Calculated properties

According to PBE+D3, the (112̄0) rhombohedral GaBAsSb surface (R3m, no. 160) (thickness t = 3.8 Å) has an ionization potential of 5.07 eV.
According to LDA, Ge substituting for P in a sheet of P (1 in 32) has an ionization potential of 5.82 eV.
At the PBEsol level, the (112̄0) rhombohedral Ga₂Al₃As₄Sb surface (R3m, no. 160) (thickness t = 6.1 Å) shows an ionization potential of 5.12 eV.
According to HSE06@PBE, a two-dimensional (2D) nanosheet of rhombohedral Ga₂TeSe (R3m, no. 160) (3 monolayers) (remark: doubtful) has an ionization potential of 4.74 eV.
At the WC level, the (112̄0) rhombohedral Pb₃Sn₂S₄Se surface (R3m, no. 160) (thickness t = 6.4 Å) shows an ionization potential of 4.36 eV.
According to HSE06@PBE, the (100) tetragonal Pb₂SSe surface (P4/nmm, no. 129) (thickness t = 6.4 Å) has an ionization potential of 4.76 eV.
According to LDA, the (010) orthorhombic InGaAlAs₃ surface (Imm2, no. 44) (thickness t = 6.2 Å) has an ionization potential of 5.08 eV.
At the LDA level, the (100) surface of rutile GeO2 (P42/mnm) (4.5 Å film) shows an ionization potential of 8.68 eV.
At the r2SCAN+rVV10 level, the (100) tetragonal Ga₂S₂Te surface (I4₁md, no. 109) (thickness t = 7.2 Å) shows an ionization potential of 5.62 eV.
At the r2SCAN+D3(BJ) level, a two-dimensional (2D) nanosheet of tetragonal zinc iodide (ZnI₂) (P4₂/nmc, no. 137) (2 monolayers) shows an ionization potential of 6.26 eV.
According to PBEsol+D3, the (110) face of aluminum antimonide (AlSb) (thickness t = 13.2 Å) has an ionization potential of 4.88 eV. Measurements on it find an ionisation energy of 5.22 eV (single crystal, (110) face, 2e+17 carriers per cm³, 300 K, p-type, photoemission threshold).
At the r2SCAN level, the (110) surface of CsTlClI (P4mm) (10.2 Å film) shows an ionization potential of 5.05 eV.
According to PBEsol, the (001) face of reidite (zirconium silicate) (I4₁/a, no. 88) (thickness t = 7.8 Å) has an ionization potential of 7.43 eV.
According to HSE06@PBE, the (0001) face of trigonal tin dioxide (SnO₂) (P3₂21, no. 154) (thickness t = 14.6 Å) has an ionization potential of 8.72 eV. When SnO2 (rutile, P42/mnm) is measured, the ionisation energy is 8.5 eV.
According to r2SCAN, the (110) tetragonal Sc₄AlN₅ surface (I4/mmm, no. 139) (thickness t = 6.6 Å) has an ionization potential of 3.67 eV.
According to LDA, a (110)-oriented film of zinc selenide (ZnSe) (roughly 8 Å in thickness, outermost Se sites occupied by Te) has an ionization potential of 5.22 eV.
According to BLYP, the (11-20) surface of In2Ga2AlSb5 (R3m) (6.8 Å film) has an ionization potential of 4.28 eV.
At the PBEsol+U level, the (101̄1) face of hexagonal titanium dioxide (TiO₂) (P6₂22, no. 180) (thickness t = 3.9 Å) shows an ionization potential of 7.29 eV. Experiment gives TiO2 (phase not stated) an ionisation energy of 7.3 eV.
At the LDA level, a two-dimensional (2D) nanosheet of monoclinic TlAlBr₄ (C2/m, no. 12) (layer count 1) shows an ionization potential of 6.54 eV.
At the r2SCAN+rVV10 level, the (110) cubic Cu₄OSe surface (P4̄3m, no. 215) (thickness t = 9.9 Å) shows an ionization potential of 5.15 eV.
According to PBE, the (111) surface of YB6 (Pm-3m) (4.7 Å film) has an ionization potential of 4.50 eV.
At the PBEsol+D3(BJ) level, a two-dimensional (2D) nanosheet of rhombohedral InGaSSe (R3m, no. 160) (3 monolayers) (remark: doubtful) shows an ionization potential of 5.41 eV.
According to rev-vdW-DF2, a two-dimensional (2D) nanosheet of monoclinic MnP₂GeSe₆ (C2, no. 5) (2 monolayers) has an ionization potential of 5.16 eV.
At the optB88-vdW level, a (0001) film of Al2O3 (about 9 Å thick, with Ga for the outermost Al) shows an ionization potential of 6.70 eV.